First-principles data

At the GGA-PBEsol level, a monoclinic CoGe(100) slab (11.3 Å thin film) shows a DOS within ~0.2 eV of E$_{F}$ of 0.688 states/eV per atom.
According to r2SCAN meta-GGA, a cubic Fe(001) slab (Fm-3m, #225) (8.5 Å thin film) has a DOS within ~0.2 eV of E$_{F}$ of 0.805 states/eV per atom, a degree of spin polarisation around E$_{F}$ of -65.66 % and a highest spin moment of any atom of 2.976 Bohr magnetons.
According to GGA-PBEsol, an orthorhombic Au$_{2}$S$_{3}$(010) slab (Fdd2, #43) (7.1 Å thin film) has an extent of the slab's atomic coordinates along the surface normal of 6.627 Å.
Experiment gives undoped Cu2O (cubic, Pn-3m) a band gap of 2.17 eV (298 K). At the r2SCAN meta-GGA level, the neutral copper vacancy (V$_{Cu}$) in cubic Cu$_{2}$O (Pn-3m, #224) (simulation box of 24 atoms) shows a theoretical maximum gap around the Fermi energy of 0.877 eV and a theoretical E$_{LUMO}$ − E$_{HOMO}$ of 0.000 eV.
According to PET-OMat-S (machine-learned potential), a monoclinic HfN$_{4}$NbTi$_{2}$(010) slab (C2/m, #12) (4.6 Å thin film) has a surface formation energy of 2.5 J/m2.
At the GGA-PBEsol level, rhombohedral LiNa$_{3}$Nb$_{2}$O$_{12}$Sb$_{2}$ (R3, #146) (remark: doubtful: it includes the strain energy of another functional's geometry) shows a formation energy of -2.1 eV per atom.
According to SCAN, monoclinic Cl$_{3}$ITl$_{2}$Zn (P2$_{1}$, #4) (remark: doubtful: it includes the strain energy of another functional's geometry) has a ΔE$_{mix}$ vs. P21 Tl$_{2}$ZnI$_{4}$ and P21 Tl$_{2}$ZnCl$_{4}$ of 16.39 meV per atom.
Measurements on AuRb (Pm-3m) find a volume of 34.41 Å³/atom (293 K, diffraction). At the DFT-LDA level, cubic AuRb (Pm-3m, #221) shows an atomic volume of 30 Å³/atom.
At the GGA-PBEsol level, the (11-20) surface of BeGePAs (R3m) (9.4 Å film) shows a surface formation energy of 0.9 J/m2.
At the GGA-PBEsol level, a neutral nitrogen-on-carbon antisite (N$_{C}$) in orthorhombic CN$_{4}$Si$_{2}$ (Aea2, #41) (28-atom supercell, elemental reference states) shows a formation enthalpy of 2.6 eV.
At the GGA-PBEsol level, a neutral B interstitial in orthorhombic OsB2 (Pmmn) (24-atom cell, Os-rich) shows a formation enthalpy of 3.8 eV.
At the DFT-LDA level, the (100) surface of Ta2AsP (Imm2) (5.0 Å film) shows a DOS within ~0.2 eV of E$_{F}$ of 0.706 states/eV per atom.